Zr6NiBi2 (P-62m): calculated and measured properties

Lattice constant c: calculated: r²SCAN 3.716 Å | expt.: 3.721 Å (polycrystal, powder XRD)
Lattice constant a: calculated: r²SCAN 7.874 Å | expt.: 7.827 Å (polycrystal, powder XRD)